{"compound": "rutile germanium dioxide (001)", "system": "4.3 Å thick layer", "method": "GGA-PBEsol", "CBM depth below vacuum [eV]": 6.24}
{"compound": "cubic SnGe (110)", "space_group": "F-43m, #216", "system": "hydrogen-terminated film, 11.0 Å thick", "method": "GGA-PBE", "CBM depth below vacuum [eV]": 4.15}
{"compound": "InGaSTe", "space_group": "Pmn21", "system": "(100) surface, 8.2 Å film", "method": "PBE0@PBE", "CBM depth below vacuum [eV]": 4.50}
{"compound": "orthorhombic MgCdHg3S5 (100)", "space_group": "Imm2, #44", "system": "4.1 Å thick layer", "method": "GGA-PBE", "CBM depth below vacuum [eV]": 4.14}
{"compound": "hexagonal SnSiC2 (11-20)", "space_group": "P6_3mc, #186", "system": "6.7 Å thick layer", "method": "RPBE", "CBM depth below vacuum [eV]": 4.17}
{"compound": "zinc-blende ZnS (110)", "system": "3.9 Å thick layer", "method": "PBEsol+D3", "CBM depth below vacuum [eV]": 3.00, "measured": "electron affinity 3.8 eV ((110) face, photoemission ionisation energy minus band gap)"}
{"compound": "sudovikovite (platinum diselenide)", "system": "atomically thin sheet, 1 monolayer", "method": "optB88-vdW", "CBM depth below vacuum [eV]": 4.52}
{"compound": "hexagonal indium monosulfide", "space_group": "P6_3/mmc, #194", "system": "atomically thin sheet, 1 monolayer", "method": "PBE+D3(BJ)", "CBM depth below vacuum [eV]": 4.54}
{"compound": "orthorhombic hafnium nitride chloride", "space_group": "Pmmn, #59", "system": "atomically thin sheet, 1 monolayer", "method": "optB88-vdW", "CBM depth below vacuum [eV]": 4.15}
{"compound": "rhombohedral CdHgSeTe (11-20)", "space_group": "R3m, #160", "system": "6.7 Å thick layer", "method": "RPBE", "CBM depth below vacuum [eV]": 3.85}
{"compound": "zinc-blende InP", "space_group": "F-43m", "system": "(110) surface, 8.4 Å film", "method": "PBE+D3(BJ)", "CBM depth below vacuum [eV]": 4.07, "measured": "electron affinity 4.38 eV (single crystal, (110) face, photoelectric threshold minus gap)"}
{"compound": "rhombohedral InAlPAs (11-20)", "space_group": "R3m, #160", "system": "8.2 Å thick layer", "method": "PBE+D3(BJ)", "CBM depth below vacuum [eV]": 3.95}